First-principles data

Task: estimate the CHGNet 0.3.0 (machine-learned potential) result for hcp magnesium metal.
Answer: cell volume per atom 22.8 Å³/atom
In experiments on it, the volume is 23.79 Å³/atom (diffraction).

Q: What does PET-OMat-S (machine-learned potential) give for Mo3Ge2Si4 in C2/m?
A: The cell volume per atom is 14.1 Å³/atom.

Q: What does DFT-r2SCAN give for Mg2CdHg3S6 in Cm?
A: The cell volume per atom is 24.7 Å³/atom.

Task: estimate the rVV10 result for HfS2 in P63/mmc.
Answer: cell volume per atom 22.6 Å³/atom